According to LDA, tantalum-site lithium in tantalum disulphide (TaS₂) (R-3m, rhombohedral) (substitution level 1/8) (remark: doubtful) has an electronic density of states near the Fermi level (within about 0.4 eV) of 0.356 states/eV per atom. At the HSE06 level, aluminum-site lead (site 2 of 3) in intermetallic TiCu₆Al₆ (C2/m, monoclinic) (substitution level 1/12) shows an electronic density of states near the Fermi level (within about 0.4 eV) of 0.231 states/eV per atom. At the HSE06 level, NbC2 (P63/mmc) shows an electronic density of states near the Fermi level (within about 0.4 eV) of 0.281 states/eV per atom. At the HISS level, the neutral tin vacancy (9-fold site) in intermetallic LaIr₆Sn₄ (P-6m2, hexagonal) (periodic cell with 33 atoms) shows an electronic density of states near the Fermi level (within about 0.4 eV) of 0.402 states/eV per atom. According to r2SCAN+SOC, PdNi5PtGe4 (P3m1) has an electronic density of states near the Fermi level (within about 0.4 eV) of 0.529 states/eV per atom. At the HSE06 level, the manganese iridium silicide Mn₃IrSi (P2₁3, cubic) shows an electronic density of states near the Fermi level (within about 0.4 eV) of 0.320 states/eV per atom, a spin polarization near the Fermi level of -16.46 % and a maximum local spin moment of 3.884 Bohr magnetons. Experimentally, Mn3IrSi (P213) has an ordered moment of 2.97 μB (for Mn, 10 K, neutron powder diffraction). At the r2SCAN-L level, a neutral tin self-interstitial in titanium tin tantalum sulfide TiSnTaS₆ (Cm, monoclinic) (periodic cell with 27 atoms) shows an electronic density of states near the Fermi level (within about 0.4 eV) of 0.426 states/eV per atom. At the HSE06 level, intermetallic Au₄MgIn₇ (Fd-3m, cubic) (long dopant–dopant distance) shows an electronic density of states near the Fermi level (within about 0.4 eV) of 0.279 states/eV per atom. According to LDA, the neutral ruthenium vacancy in strontium titanium ruthenium oxide Sr₂TiRuO₆ (Fm-3m, cubic) (periodic cell with 40 atoms) has an electronic density of states near the Fermi level (within about 0.4 eV) of 0.431 states/eV per atom, a spin polarization near the Fermi level of 15.06 %, a net μ_spin per cell of 4.211 Bohr magnetons and a maximum local spin moment of 0.826 Bohr magnetons. According to LDA, the neutral nitrogen vacancy (site 3 of 3) in Hf₅TiC₃N₃ (P3m1, trigonal) (periodic cell with 36 atoms) has an electronic density of states near the Fermi level (within about 0.4 eV) of 0.264 states/eV per atom. According to r2SCAN+SOC, Cd substituting for In in InVSe2 (P-6m2) (1 in 9) has an electronic density of states near the Fermi level (within about 0.4 eV) of 0.547 states/eV per atom. According to HSE06, a neutral C interstitial in Cu3Si (C2/m) (32-atom cell) has an electronic density of states near the Fermi level (within about 0.4 eV) of 0.206 states/eV per atom.